Calculated properties

Calculations on La2SSe2 (P-6m2, no. 187) with DFT (PBE) (remark: without LO-TO splitting) yield an ω_max(Γ) of 303 cm-1.
With LAK, we obtain for β-mercury sulfide (F-43m, no. 216) (remark: without LO-TO splitting) an ω_max(Γ) of 135 cm-1. Experimentally, HgS (F-43m) has a highest zone-centre phonon of 177 cm⁻¹ (film, optical spectra).
Calculations on TiSi2O6 (C2, no. 5) with DFT (PBEsol) yield a ΔEf of -2.91 eV/atom.
Calculations on NiCu2Zn (P4/mmm, no. 123) (+3% uniaxial deformation along [001]) with DFT (PBEsol) yield a density of electronic states g(E) within roughly 0.2 eV on either side of the Fermi level of 0.292 states/eV per atom, an elastic strain energy of 4.033 meV per atom and a uniaxial stress (+ tensile, − compressive) of 3.774 GPa.
Calculations on a 2D sheet of Pd5AlI2 (in-plane uniaxial ε = +1.5%, ⊥ shortest lattice translation, other dimensions kept constant) with DFT (PBEsol) yield a WF of 4.30 eV.
Calculations on CaPrMnO4 (Aem2, no. 39) with PBE+U yield a volume of 13.2 Å3/atom.
Calculations on Fe3CoB2 (Fmm2) with MACE-MPA-0 (machine-learned potential) yield a volume of 8.9 Å3/atom.
Calculations on ordered Na0.5Li0.5Ta0.5Nb0.5O3 (R3, no. 146) ((10-10) biaxial strain, ε∥ = +2%, ε⊥ = 0) with PBE0@PBE yield a theoretical Eg (direct) of 5.702 eV.
With DFT (PBEsol), we obtain for Na6Se2O8FCl (Fm-3m, no. 225) (keeping the Na6S2O8FCl lattice) a mean distance to the closest neighbouring atom of 1.945 Å and an average Se-site bond length (4 nearest neighbors) of 1.651 Å.
With DFT (PBEsol), we obtain for CoBC (P-6m2, no. 187) (at a pressure of 3 GPa) a net magnetization of 0.53 μB per atom.
With DFT (PBE), we obtain for hcp silver (P6_3/mmc, no. 194) ((0001) biaxial strain, ε = +0.75%) a (0001) out-of-plane strain of -0.610 %.
Calculations on LiNi (Pm-3m, no. 221) (keeping the LiAu lattice) with WC yield a net magnetization of 0.13 μB per atom.